According to SevenNet-0 (machine-learned potential), Co3Ni4Fe (P2/m, #10) has a formation energy of -0.01 eV/atom.
According to HSE06@PBE, ordered Mg0.5Zn0.5O (R3m, #160) (-0.75% biaxial strain in the (10-10) plane) has a computed smallest direct gap of 3.460 eV. In experiments on Mg0.5Zn0.5O (alloy, P63mc), the band gap is 4.5 eV (film).
At the PET-OMAD-S (machine-learned potential) level, Ir5B4 (P63/mmc, #194) (+1% biaxial strain in the (0001) plane) shows a volume of 11.0 Å³/atom.
At the DFT-PBE level, TiWRu3Ni3 (Pmm2, #25) shows a lattice constant a of 3.695 Å, a lattice constant b of 3.758 Å, a lattice constant c of 7.577 Å, a density of 11.22 g/cm³, a mean distance to the nearest neighbour of 2.618 Å and a shortest distance from Ti to its first shell of neighbours of 2.635 Å.
According to DFT (LDA), Fe5Ni (P-6m2, #187) (on the lattice of Ru5Ni) has a density of states within about 0.2 eV of the Fermi level of 1.510 states/eV per atom, a spin polarisation near the Fermi level of -67.93 % and a largest spin moment on one atom of 2.625 μB.
At the DFT-HSE06 level, LiScCoH5 (P4/nmm, #129) (+3% biaxial strain in the (001) plane, other dimensions held) (remark: doubtful: the step to a band edge, which was taken from another method's bands, may not hold here) shows a computed band gap of 1.24 eV.
At the DFT-PBEsol level, Fe2CoNi2 (I4mm, #107) shows a volume of 10.7 Å³/atom.
According to r2SCAN+rVV10, SrPbRu2O6 (Pmma, #51) (Pmma order with 33% unlike pairs) (remark: doubtful: it includes the strain energy of another functional's geometry) has a formation energy of -1.64 eV/atom.
According to DFT-PBEsol, Al5BN6 (R3, #146) (+0.5% biaxial strain in the (0001) plane) has a volume of 9.7 Å³/atom.
According to vdW-DF2, AlB3N4 (Pmm2, #25) (at 1.5 GPa) has an electron effective mass of 1.00 m_e.
According to revPBE, WTi3Se2Te6 (P3m1) (remark: doubtful: it includes the strain energy of another functional's geometry) has a formation energy of -0.50 eV/atom.
According to DFT-PBEsol, CaZn2CdO4 (Pm, #6) (remark: doubtful) has a hole mass (harmonic mean over directions) of 1.755 m_e.
According to DFT (LDA), NbMoIrAg (Pmm2) (on the lattice of WMoIrAg) has a density of states within about 0.2 eV of the Fermi level of 0.733 states/eV per atom and a mean Fermi velocity of 3.870 10⁵ m/s.
According to PET-OMAD-S (machine-learned potential), bcc Li has a volume of 20.2 Å³/atom. Experimentally, Li (Im-3m) has a volume of 21.05 Å³/atom (20 K, diffraction).
At the DFT-PBEsol level, TaNb2VO10 (Pm) (at 8 GPa) shows a lattice constant a of 3.856 Å, a lattice constant b of 3.722 Å, a lattice constant c of 12.50 Å, a density of 5.346 g/cm³, a mean distance to the nearest neighbour of 1.820 Å and a shortest distance from O to its first shell of neighbours of 1.605 Å.
According to DFT-HSE06, Sr2CaMoO6 (Fm-3m, #225) (at 8 GPa) has a computed smallest direct gap of 3.597 eV. As measured, Sr2CaMoO6 (P21/c) at ambient pressure has a band gap of 2.7 eV (powder, diffuse reflectance).